Calculated properties

When orthorhombic ZrSn2 in Fddd is calculated with PBEsol, the formation energy per atom is -0.5 eV/atom.

When orthorhombic CdZn3Te4 in Amm2 (+2.4% uniaxial strain along [001]) is calculated with PBE+D3, the energy relative to the unstrained structure is 1.805 meV per atom and the axial stress under uniaxial loading (tensile positive) is 0.868 GPa.

When a sheet of MoReS4 (+1.6% biaxial strain in its plane) is calculated with r2SCAN, the mean density of states in a window of roughly ±0.2 eV centred on EF is 0.555 states/eV per atom.

We ran PBE on rutile niobium dioxide and found that its mean density of states in a window of roughly ±0.2 eV centred on EF is 0.526 states/eV per atom.

When hexagonal Cs6CuAgO2 in P-6m2 is calculated with HSE06 (remark: doubtful: the k-points may have missed a band edge, or a crossing of bands), the calculated band gap Eg is 2.3 eV.

When Li2ZrMoO6 in R3 is calculated with AM05, the formation energy per atom is -2.5 eV/atom.

When tetragonal cesium sodium lanthanum chloride in P4/mmm (at 8 GPa) is calculated with SCAN, the calculated lowest direct band-gap energy E_dir is 4.293 eV.

When tetragonal lead(II) bromide in P4_2/mnm is calculated with HSE06@PBE, the calculated lowest direct band-gap energy E_dir is 3.306 eV. As measured, PbBr2 (Pnma) has an optical gap of 3.97 eV (8 K, polarized reflectance).

We ran WC on tetragonal potassium niobium oxide (remark: doubtful: it includes the strain energy of another functional's geometry) and found that its formation energy per atom is -2.6 eV/atom. Experiment gives KNbO3 (orthorhombic perovskite, Amm2) a formation enthalpy of -1336 kJ/mol (powder, 298 K, oxide melt solution calorimetry with thermochemical cycle).

When tetragonal Ag2Li3F5 in I4/mmm (at 4.5 GPa) is calculated with PBEsol, the calculated band gap Eg is 0.0 eV.

When a sheet of PbSnO2 (+3.2% biaxial strain in its plane) is calculated with WC, the E_vac − E_CBM is 2.0 eV.

We ran r2SCAN on Sr3CaNi2O6 in Cm and found that its maximum local spin moment is 1.520 Bohr magnetons.